DFT results

| Crystal | Symmetry | Case | lab value | Theory | Remark | Result |
|---|---|---|---|---|---|---|
| Cu$_{2}$ClI | R$\bar{3}$m | - | - | LDA | doubtful | D(E) averaged from about 0.2 eV below to about 0.2 eV above E$_{F}$ 0.129 states/eV per atom |
| SnGe | I$\bar{4}$m2 | uniaxial strain ∥ [110]: +2.4% | - | revPBE | - | D(E) averaged from about 0.2 eV below to about 0.2 eV above E$_{F}$ 0.470 states/eV per atom; mean Fermi velocity ⟨v$_{F}$⟩ 12.03 10⁵ m/s |
| MgLa2BiO6 | R-3 | at 4 GPa | - | r2SCAN | - | D(E) averaged from about 0.2 eV below to about 0.2 eV above E$_{F}$ 0.430 states/eV per atom |
| VTi$_{2}$Hf$_{2}$N$_{5}$ | C2/m | - | - | LAK | - | D(E) averaged from about 0.2 eV below to about 0.2 eV above E$_{F}$ 0.333 states/eV per atom |
| TiMoSe4 | P-6m2 | -0.75% uniaxial strain along [0001] | - | GFN1-xTB (tight binding) | doubtful: it relaxed to a cell whose proportions differ from the given one's by over 8% | D(E) averaged from about 0.2 eV below to about 0.2 eV above E$_{F}$ 0.364 states/eV per atom; strain energy E$_{s}$ 0.372 meV per atom; uniaxial tensile stress (negative in compression) -0.617 GPa |
| Hf$_{2}$SSe$_{2}$Te | P3m1 | ε$_{biax}$ = +2.4% in the (0001) plane, all other strains zero | - | LDA | - | D(E) averaged from about 0.2 eV below to about 0.2 eV above E$_{F}$ 0.152 states/eV per atom |
| Nb$_{2}$TaN$_{3}$ | Immm | - | - | PBE | - | D(E) averaged from about 0.2 eV below to about 0.2 eV above E$_{F}$ 0.462 states/eV per atom |
| Ni$_{2}$Co$_{2}$GeSi$_{3}$ | Pm | - | - | PW91 | - | D(E) averaged from about 0.2 eV below to about 0.2 eV above E$_{F}$ 0.369 states/eV per atom |
| RuCoSi4 | P4/mmm | - | - | LAK | - | D(E) averaged from about 0.2 eV below to about 0.2 eV above E$_{F}$ 0.350 states/eV per atom |
| SnGe$_{6}$C | P3m1 | uniaxial strain ∥ [0001]: +2% | - | GFN1-xTB (tight binding) | - | D(E) averaged from about 0.2 eV below to about 0.2 eV above E$_{F}$ 0.159 states/eV per atom; strain energy E$_{s}$ 2.656 meV per atom; uniaxial tensile stress (negative in compression) 2.053 GPa |
| theta-TaN | P-6m2 | -1.5% biaxial strain in the (0001) plane | - | PBE | - | D(E) averaged from about 0.2 eV below to about 0.2 eV above E$_{F}$ 0.033 states/eV per atom; strain energy E$_{s}$ 12.68 meV per atom; direction-averaged in-plane stress σ$_{ip}$ (positive for tension) -12.49 GPa |
| tetragonal perovskite RuSrO$_{3}$ | I4/mcm | - | RuSrO3 (perovskite, Pnma): ordered moment = 1.4 μB (for Ru, neutron diffraction) | PBEsol | - | D(E) averaged from about 0.2 eV below to about 0.2 eV above E$_{F}$ 0.988 states/eV per atom; highest spin magnetic moment among all atomic sites 0.000 μ_B |
| NiCoSi$_{2}$As$_{2}$ | R3m | shear strain of +1.2% between the [1$\bar{1}$00] and [11$\bar{2}$0] directions | - | PBE | - | D(E) averaged from about 0.2 eV below to about 0.2 eV above E$_{F}$ 0.456 states/eV per atom; strain energy E$_{s}$ 0.137 meV per atom; shear stress 0.266 GPa |
| ZnSnS$_{2}$ | P4/mmm | - | - | PBEsol | doubtful | D(E) averaged from about 0.2 eV below to about 0.2 eV above E$_{F}$ 0.269 states/eV per atom |
| hexagonal BiNbAs2Cl2 | P-6m2, hexagonal | - | - | LDA | - | D(E) averaged from about 0.2 eV below to about 0.2 eV above E$_{F}$ 0.559 states/eV per atom |
| SnPtMn | P4$_{2}$/mmc | - | SnPtMn (cubic half-Heusler, F-43m): ordered moment = 3.52 μB (for Mn, 2 K, powder neutron diffraction) | r2SCAN | - | D(E) averaged from about 0.2 eV below to about 0.2 eV above E$_{F}$ 0.351 states/eV per atom; electron spin polarization in an energy window around E$_{F}$ -5.24 %; highest spin magnetic moment among all atomic sites 4.238 μ_B |
| TaTiN$_{2}$ | P3m1 | ε$_{biax}$ = +2.4% in the (0001) plane, all other strains zero | - | rSCAN | - | D(E) averaged from about 0.2 eV below to about 0.2 eV above E$_{F}$ 0.676 states/eV per atom; mean Fermi velocity ⟨v$_{F}$⟩ 2.848 10⁵ m/s |
| AlZrCN | P4/mmm | +1.5% biaxial strain in the (001) plane, other dimensions held | - | PBE | - | D(E) averaged from about 0.2 eV below to about 0.2 eV above E$_{F}$ 0.251 states/eV per atom; strain energy E$_{s}$ 8.605 meV per atom; direction-averaged in-plane stress σ$_{ip}$ (positive for tension) 7.835 GPa |
| LaTiO2Te | P4/mmm | - | - | PW91+U | - | D(E) averaged from about 0.2 eV below to about 0.2 eV above E$_{F}$ 0.345 states/eV per atom; electron spin polarization in an energy window around E$_{F}$ 68.27 %; highest spin magnetic moment among all atomic sites 0.579 μ_B |
| RuHfB | P$\bar{6}$2m | in the unit cell of HfFeB | - | r2SCAN | - | D(E) averaged from about 0.2 eV below to about 0.2 eV above E$_{F}$ 0.256 states/eV per atom |
| CdAuLu$_{6}$ | Pm$\bar{3}$ | external pressure of 6 GPa | - | r2SCAN | - | D(E) averaged from about 0.2 eV below to about 0.2 eV above E$_{F}$ 0.817 states/eV per atom |
| MgAg$_{4}$Ge | P$\bar{6}$m2 | - | - | PW91 | - | D(E) averaged from about 0.2 eV below to about 0.2 eV above E$_{F}$ 0.286 states/eV per atom |
| WHfO$_{4}$ | P4/mmm | under biaxial strain of +2% in the (110) plane | - | rSCAN | - | D(E) averaged from about 0.2 eV below to about 0.2 eV above E$_{F}$ 0.737 states/eV per atom |
| antiperovskite Lu3InN | Pm-3m | - | - | TPSS | - | D(E) averaged from about 0.2 eV below to about 0.2 eV above E$_{F}$ 0.353 states/eV per atom |
| NbTaC$_{2}$ | P$\bar{6}$m2 | under biaxial strain of -0.8% in the (0001) plane | - | PBEsol | - | D(E) averaged from about 0.2 eV below to about 0.2 eV above E$_{F}$ 0.417 states/eV per atom; mean Fermi velocity ⟨v$_{F}$⟩ 6.300 10⁵ m/s; strain energy E$_{s}$ 3.583 meV per atom; direction-averaged in-plane stress σ$_{ip}$ (positive for tension) -4.923 GPa |
| WC-type HfN | - | - | - | LDA | - | D(E) averaged from about 0.2 eV below to about 0.2 eV above E$_{F}$ 0.745 states/eV per atom |
| PbIn$_{3}$ | Cmmm | in the unit cell of In$_{3}$Ga | - | WC | - | D(E) averaged from about 0.2 eV below to about 0.2 eV above E$_{F}$ 0.418 states/eV per atom; mean Fermi velocity ⟨v$_{F}$⟩ 11.48 10⁵ m/s |
| SnFe$_{2}$BaO$_{6}$ | P4/mmm | - | - | r2SCAN | doubtful | D(E) averaged from about 0.2 eV below to about 0.2 eV above E$_{F}$ 0.348 states/eV per atom |
| AsTe2I | Pmma | on the lattice of AuTe2I | - | WC | - | D(E) averaged from about 0.2 eV below to about 0.2 eV above E$_{F}$ 0.580 states/eV per atom |
| ScPb2PS6 | Fm-3m | - | - | vdW-DF2 | - | D(E) averaged from about 0.2 eV below to about 0.2 eV above E$_{F}$ 0.716 states/eV per atom |
| Ca2CdGe | Fmmm | +2% uniaxial strain along [001] | - | PBE+D3(BJ) | - | D(E) averaged from about 0.2 eV below to about 0.2 eV above E$_{F}$ 0.347 states/eV per atom |
| Mg2ZnPd | Fm-3m | - | - | WC | - | D(E) averaged from about 0.2 eV below to about 0.2 eV above E$_{F}$ 0.300 states/eV per atom; mean Fermi velocity ⟨v$_{F}$⟩ 11.18 10⁵ m/s |